Task: estimate the DD-r2SCANH result for LaH2Br (R-3m).
Answer: calculated bandgap energy 3.9 eV

Q: What does GGA-PBEsol give for InPt2U2 (P4/mbm) (remark: not the ground state)?
A: The electronic DOS in a window of about ±0.2 eV centered on the Fermi energy is 2.653 states/eV per atom, the spin polarization around the Fermi energy is 66.83 % and the maximum site-projected spin moment is 1.518 Bohr magnetons.

Q: What does HSE06+D3(BJ) give for C18H8N4Te2 (C2/m) (+1% biaxial strain parallel to (001))?
A: The mean atomic volume is 11 Å³/atom.

Task: estimate the GGA-PBEsol result for InCaSbSe (R3m).
Answer: GH 5.62 GPa, Young's modulus E in the Hill approximation 16.06 GPa, elastic tensor component C11 57.88 GPa, elastic tensor component C12 31.69 GPa and elastic tensor component C13 26.47 GPa

Task: estimate the BEEF-vdW result for ZnFe5 (Cmmm).
Answer: net spin moment 1.9 μB per atom

Task: estimate the PET-OMat-S+D3(BJ) (machine-learned potential) result for C4H4I2ZnN2 (Imma) (at 3 GPa).
Answer: mean atomic volume 13 Å³/atom

Task: estimate the LDA result for GaTl3Ni4Mn4Nb4 (P-43m) (remark: not the ground state; doubtful).
Answer: mean atomic volume 14 Å³/atom

Task: estimate the r²SCAN result for Co3Zn2Sn (P-3m1) (on the lattice of Co3Zn2Ge).
Answer: average nearest-neighbor distance ⟨dNN⟩ 2.400 Å and average of the 8 shortest interatomic distances from the Sn site 2.461 Å

Q: What does BLYP give for V2HfN (Cmmm) (same cell size and shape as HfTi2N)?
A: The electronic DOS in a window of about ±0.2 eV centered on the Fermi energy is 1.190 states/eV per atom, the mean Fermi velocity ⟨vF⟩ is 1.970 10⁵ m/s, the spin polarization around the Fermi energy is 4.14 % and the maximum site-projected spin moment is 0.244 Bohr magnetons.

Q: What does r2SCAN+rVV10 give for In2Mg3O6 (R3m) (remark: doubtful)?
A: The mh* (harmonic average over directions) is 2.494 m0.

Task: estimate the r²SCAN result for HgBa2As2 (Cmc21) (-2.4% equibiaxial strain in (001), other strain components zero) (remark: doubtful: two programs disagree under PBEsol).
Answer: energy relative to the unstrained structure 12.45 meV per atom

Q: What does PET-OMAD-S (machine-learned potential) give for In2ZrSc3C2 (P-3m1)?
A: The K0 is 85 GPa.

Task: estimate the r2SCAN+SOC result for CBr3F3Si (C2/m).
Answer: electron band mass 1.57 m0

Task: estimate the PBEsol+U result for SmNiRuGe2 (I-4m2) (at 1.5 GPa).
Answer: net spin moment 1.2 μB per atom

Q: What does MACE-MPA-0 (machine-learned potential) give for Mn4NbV3 (Pmmm)?
A: The GH is 86.92 GPa, the Young's modulus E in the Hill approximation is 233.3 GPa, the Poisson's ratio (Voigt–Reuss–Hill average) is 0.342, the longitudinal acoustic velocity (polycrystalline average) is 6.881 km/s, the transverse elastic wave velocity in the polycrystal is 3.371 km/s and the elastic Debye temperature θD is 484.0 K.

Task: estimate the LMBJ result for chalcopyrite AlAgTe2 (at 1.5 GPa).
Answer: calculated bandgap energy 2.1 eV
In experiments on AlAgTe2 (chalcopyrite, I-42d) at ambient pressure, the band gap is 2.27 eV (direct).

Q: What does HSE06 give for Pd3Ni3GeSi5 (P4mm) (-1.2% uniaxial strain along [110])?
A: The electronic DOS in a window of about ±0.4 eV centered on the Fermi energy is 0.227 states/eV per atom, the energy relative to the unstrained structure is 1.559 meV per atom and the uniaxial stress (tension positive) is -3.114 GPa.

Q: What does HSE12s give for GaInS3 (P61) (ε_[0001] = -1.5%, uniaxial)?
A: The calculated bandgap energy is 3.3 eV.
When unstrained GaInS3 (P61) is measured, the band gap is 2.73 eV (imaging spectroscopic ellipsometry).

Task: estimate the MACE-MPA-0 (machine-learned potential) result for Sc4YN5 (R-3m) (ε_[1-100] = +2%, uniaxial).
Answer: energy relative to the unstrained structure 5.223 meV per atom and uniaxial stress (tension positive) 6.857 GPa

Task: estimate the r²SCAN result for MgScCuZn (P-43m).
Answer: electronic DOS in a window of about ±0.4 eV centered on the Fermi energy 0.503 states/eV per atom

Q: What does r²SCAN give for Sr2Hf2ZrO8 (C2/m)?
A: The electron band mass is 1.19 m0.

Task: estimate the SevenNet-l3i5 (machine-learned potential) result for In3Y6O2 (I4/mmm).
Answer: enthalpy of formation -1.3 eV per atom

Q: What does GGA-PBEsol give for CuCo3W2 (R-3m) (same cell size and shape as Nb2Co3Cu)?
A: The K0 is 223 GPa.

Q: What does PET-OMat-S (machine-learned potential) give for PtRu2Zr3 (P4/mmm)?
A: The mean atomic volume is 18 Å³/atom.

Q: What does PET-OMAD-S (machine-learned potential) give for Zr3HfP4 (P-3m1) (P-3m1 site ordering, fraction of unlike pairs = 5%)?
A: The mean atomic volume is 18 Å³/atom.

Task: estimate the MACE-MPA-0 (machine-learned potential) result for CoIrAl2Cu2 (C2/m).
Answer: wavenumber of the lowest-lying optical phonon at the Brillouin zone centre (negative if imaginary) 51.13 1/cm

Task: estimate the r²SCAN result for PtCo3Ir (R3m).
Answer: enthalpy of formation 0.0 eV per atom

Q: What does GGA-PBEsol give for AgInS2 (R-3m) (at 4 GPa)?
A: The electronic DOS in a window of about ±0.2 eV centered on the Fermi energy is 0.194 states/eV per atom and the mean Fermi velocity ⟨vF⟩ is 3.650 10⁵ m/s.

Q: What does rSCAN give for Tl2NbBr2I4 (I4/mmm) (remark: doubtful: it includes the strain energy of another functional's geometry)?
A: The enthalpy of formation is -0.9 eV per atom.

Q: What does PBE+U give for Ni3Eu2Ca2B5 (C2/m)?
A: The mean atomic volume is 18 Å³/atom.

Q: What does HSE06 give for WNb2Hf2C5 (R3m) (+0.8% biaxial strain parallel to (0001))?
A: The electronic DOS in a window of about ±0.2 eV centered on the Fermi energy is 0.198 states/eV per atom, the energy relative to the unstrained structure is 2.883 meV per atom and the ⟨σ∥⟩ (tension positive) is 5.061 GPa.

Q: What does GGA-PBEsol give for SnGe4Si7 (P3m1)?
A: The mean atomic volume is 22 Å³/atom.